Fe9CoPd2 (P4/mmm), +0.75% biaxial strain in the (001) plane
functional: DFT-PBEsol
lattice parameter a: 4.025 Å
length of lattice vector c: 8.868 Å
theoretical density: 8.948 g/cm^3
mean nearest-neighbor separation: 2.476 Å
shortest Pd nearest-neighbour distance: 2.518 Å
maximum first-shell Pd–neighbour separation r_max: 3.110 Å

CdSbAlS4 (I-4), at 4.5 GPa
functional: DFT-PBEsol
lattice parameter a: 5.358 Å
length of lattice vector c: 10.54 Å
theoretical density: 4.275 g/cm^3
mean nearest-neighbor separation: 2.334 Å
shortest S nearest-neighbour distance: 2.244 Å
maximum first-shell S–neighbour separation r_max: 2.620 Å

GaAl3PAs3 (#160), -2% biaxial strain in the (0001) plane
functional: DFT-PBE
lattice parameter a: 3.935 Å
length of lattice vector c: 39.72 Å
theoretical density: 3.801 g/cm^3
mean nearest-neighbor separation: 2.420 Å
shortest Al nearest-neighbour distance: 2.387 Å
maximum first-shell Al–neighbour separation r_max: 2.478 Å

VCoNiSi3 (R3m), +3.6% uniaxial strain along [0001]
functional: DFT-r2SCAN
lattice parameter a: 3.750 Å
length of lattice vector c: 38.98 Å
theoretical density: 5.305 g/cm^3
mean nearest-neighbor separation: 2.322 Å
shortest V nearest-neighbour distance: 2.304 Å
maximum first-shell V–neighbour separation r_max: 2.707 Å

AuCuSn2 (P-3m1), +0.8% biaxial strain in the (0001) plane
functional: DFT-PBE
lattice parameter a: 4.344 Å
length of lattice vector c: 5.306 Å
theoretical density: 9.534 g/cm^3
mean nearest-neighbor separation: 2.720 Å
shortest Cu nearest-neighbour distance: 2.653 Å
maximum first-shell Cu–neighbour separation r_max: 2.787 Å
lab value: unstrained AuCuSn2 (P-3m1): a = 4.26, c = 5.269 Å (single crystal, X-ray diffraction)

Pd3AlPb2Br2 (palladium aluminum lead bromide) (#44), at 1.5 GPa
functional: rev-vdW-DF2
lattice parameter a: 3.933 Å
length of lattice vector b: 4.436 Å
length of lattice vector c: 21.28 Å
theoretical density: 8.234 g/cm^3
mean nearest-neighbor separation: 2.694 Å
shortest Br nearest-neighbour distance: 2.688 Å

intermetallic AuPd4In3 (#187), at 5 GPa
functional: DFT-PBEsol
lattice parameter a: 2.928 Å
length of lattice vector c: 18.66 Å
theoretical density: 11.59 g/cm^3
mean nearest-neighbor separation: 2.754 Å
⟨d_NN⟩ (Pd site, 3-fold coordination): 2.725 Å

Nb4CN3 (#25), at 12 GPa
functional: DFT-PBE
lattice parameter a: 2.947 Å
length of lattice vector b: 5.680 Å
length of lattice vector c: 5.094 Å
theoretical density: 8.290 g/cm^3
mean nearest-neighbor separation: 2.207 Å
shortest Nb nearest-neighbour distance: 2.201 Å

RuCoIr2Si8 (P2/m), +1.5% uniaxial strain along [010]
functional: DFT-PBE
lattice parameter a: 6.920 Å
length of lattice vector b: 3.943 Å
length of lattice vector c: 6.955 Å
theoretical density: 7.169 g/cm^3
mean nearest-neighbor separation: 2.371 Å
shortest Ru nearest-neighbour distance: 2.414 Å

SnMoS2Se2 (#8)
functional: rVV10
lattice parameter a: 13.24 Å
length of lattice vector b: 3.608 Å
length of lattice vector c: 6.844 Å
theoretical density: 5.097 g/cm^3
mean nearest-neighbor separation: 2.502 Å
β (conventional cell): 119.5 °

Sn2Mo2SSe7 (P3m1), -1.6% biaxial strain in the (11-20) plane
functional: rev-vdW-DF2
lattice parameter a: 3.439 Å
length of lattice vector c: 25.59 Å
theoretical density: 6.343 g/cm^3
mean nearest-neighbor separation: 2.629 Å
shortest Mo nearest-neighbour distance: 2.458 Å
maximum first-shell Mo–neighbour separation r_max: 2.594 Å

YBaCuCrO5 (#99)
functional: DFT-PBEsol
lattice parameter a: 3.855 Å
length of lattice vector c: 7.505 Å
theoretical density: 6.280 g/cm^3
mean nearest-neighbor separation: 2.048 Å

RuCoAl2 (Fm-3m), -0.8% uniaxial strain along [111]
functional: DFT-PBE
lattice parameter a: 5.861 Å
theoretical density: 7.058 g/cm^3
mean nearest-neighbor separation: 2.519 Å
shortest Ru nearest-neighbour distance: 2.525 Å
maximum first-shell Ru–neighbour separation r_max: 2.542 Å
mean transverse normal strain: 0.188 %

ZrTiNb4N6 (zirconium titanium niobium nitride) (#5), -0.8% biaxial strain in the (001) plane
functional: DFT-r2SCAN
lattice parameter a: 5.446 Å
length of lattice vector b: 9.134 Å
length of lattice vector c: 5.417 Å
theoretical density: 7.691 g/cm^3
mean nearest-neighbor separation: 2.152 Å
shortest Nb nearest-neighbour distance: 2.135 Å

B20 MnSi
functional: DFT-PBE
lattice parameter a: 4.517 Å
theoretical density: 5.984 g/cm^3
mean nearest-neighbor separation: 2.279 Å
shortest Mn nearest-neighbor distance: 2.279 Å
lab value: a = 4.556 Å (diffraction), density 5.9 g/cm³ (288 K)

Mo4S5SeTe2 (#156), -1.5% biaxial strain in the (0001) plane
functional: rev-vdW-DF2
lattice parameter a: 3.224 Å
length of lattice vector c: 25.84 Å
theoretical density: 6.271 g/cm^3
mean nearest-neighbor separation: 2.471 Å
shortest Mo nearest-neighbour distance: 2.401 Å
maximum first-shell Mo–neighbour separation r_max: 2.710 Å

EuCdZnP2 (P3m1), -3% biaxial strain in the (11-20) plane
functional: DFT-PBEsol
lattice parameter a: 4.090 Å
length of lattice vector c: 6.646 Å
theoretical density: 6.586 g/cm^3
mean nearest-neighbor separation: 2.554 Å
shortest Zn nearest-neighbour distance: 2.446 Å
maximum first-shell Zn–neighbour separation r_max: 2.636 Å

ordered W0.5Mo0.5Se2 (#164)
functional: PBE+D3(BJ)
lattice parameter a: 3.276 Å
length of lattice vector c: 25.48 Å
theoretical density: 8.351 g/cm^3
mean nearest-neighbor separation: 2.530 Å
shortest W nearest-neighbour distance: 2.534 Å
maximum first-shell W–neighbour separation r_max: 2.534 Å

PbSnAs2 (lead tin arsenide) (#160), -0.8% biaxial strain in the (0001) plane
functional: PBE+D3(BJ)
lattice parameter a: 4.141 Å
length of lattice vector c: 26.89 Å
theoretical density: 5.936 g/cm^3
mean nearest-neighbor separation: 2.662 Å
shortest Sn nearest-neighbour distance: 2.596 Å
maximum first-shell Sn–neighbour separation r_max: 2.675 Å

rhombohedral BiFeO3 (R3c), -0.8% uniaxial strain along [0001]
functional: DFT-PBE
remark: not the ground state
lattice parameter a: 5.566 Å
length of lattice vector c: 13.74 Å
theoretical density: 8.458 g/cm^3
mean nearest-neighbor separation: 2.057 Å
shortest O nearest-neighbour distance: 1.981 Å
maximum first-shell O–neighbour separation r_max: 2.044 Å
lab value: unstrained BiFeO3 (R3c): density 8.4 g/cm³; unstrained BiFeO3 (rhombohedral, R3c): a = 5.578, c = 13.862 Å (powder, XRD Rietveld)

Cs2LiMn3F12 (R-3m)
functional: PBE+U
lattice parameter a: 7.586 Å
length of lattice vector c: 17.49 Å

CoNiSi4 (cobalt nickel silicide) (#166)
functional: DFT-PBE
lattice parameter a: 3.804 Å
length of lattice vector c: 18.68 Å
theoretical density: 4.895 g/cm^3
mean nearest-neighbor separation: 2.311 Å
shortest Ni nearest-neighbour distance: 2.343 Å
maximum first-shell Ni–neighbour separation r_max: 2.369 Å

Tl2O (thallium oxide), nanosheet
functional: DFT-r2SCAN
lattice parameter a: 3.524 Å
mean nearest-neighbor separation: 2.540 Å
distance between the outermost atomic planes: 3.041 Å
shortest Tl nearest-neighbour distance: 2.540 Å
maximum first-shell Tl–neighbour separation r_max: 2.540 Å

intermetallic MnFe2Ni3 (#47), -2.4% biaxial strain in the (100) plane
functional: DFT-PBEsol
lattice parameter a: 2.490 Å
length of lattice vector b: 3.457 Å
length of lattice vector c: 7.214 Å
theoretical density: 9.162 g/cm^3
mean nearest-neighbor separation: 2.403 Å
shortest Ni nearest-neighbour distance: 2.397 Å

Co7Ge4 (cobalt germanide) (#187)
functional: DFT (LDA)
lattice parameter a: 3.881 Å
length of lattice vector c: 9.699 Å
theoretical density: 9.226 g/cm^3
mean nearest-neighbor separation: 2.302 Å
shortest Co nearest-neighbour distance: 2.241 Å
maximum first-shell Co–neighbour separation r_max: 2.583 Å

MoWS4, sheet
functional: DFT-PBEsol
lattice parameter a: 3.144 Å
length of lattice vector b: 5.445 Å
mean nearest-neighbor separation: 2.394 Å
distance between the outermost atomic planes: 3.127 Å
shortest S nearest-neighbour distance: 2.392 Å
maximum first-shell S–neighbour separation r_max: 2.399 Å

AlB7N8 (#35), -1% uniaxial strain along [100]
functional: PBE+D3(BJ)
lattice parameter a: 5.135 Å
length of lattice vector b: 12.94 Å
length of lattice vector c: 4.492 Å
theoretical density: 2.389 g/cm^3
mean nearest-neighbor separation: 1.466 Å
shortest Al nearest-neighbour distance: 1.682 Å

InGaSbBi (#160)
functional: DFT-PBEsol
lattice parameter a: 4.587 Å
length of lattice vector c: 87.81 Å
theoretical density: 6.418 g/cm^3
mean nearest-neighbor separation: 2.759 Å

VMoN2 (vanadium molybdenum nitride) (#164)
functional: DFT-PBE
lattice parameter a: 5.623 Å
length of lattice vector c: 5.505 Å
theoretical density: 7.707 g/cm^3
mean nearest-neighbor separation: 2.109 Å

Ba2TiSnO6 (barium titanium tin oxide) (#38), -2% uniaxial strain along [001]
functional: DFT-r2SCAN
lattice parameter a: 8.131 Å
length of lattice vector b: 5.806 Å
length of lattice vector c: 5.703 Å
theoretical density: 6.627 g/cm^3
mean nearest-neighbor separation: 2.127 Å
shortest Ba nearest-neighbour distance: 2.798 Å

face-centered cubic Ir
functional: DFT-PBEsol
lattice parameter a: 3.830 Å
theoretical density: 22.72 g/cm^3
mean nearest-neighbor separation: 2.708 Å
lab value: a = 3.837 Å (fcc, synchrotron powder XRD), density 22.65 g/cm³ (ccp, 293 K)

SnWO5 (tin tungsten oxide) (#107)
functional: DFT-PBE
lattice parameter a: 5.331 Å
length of lattice vector c: 9.370 Å
theoretical density: 4.771 g/cm^3
mean nearest-neighbor separation: 1.867 Å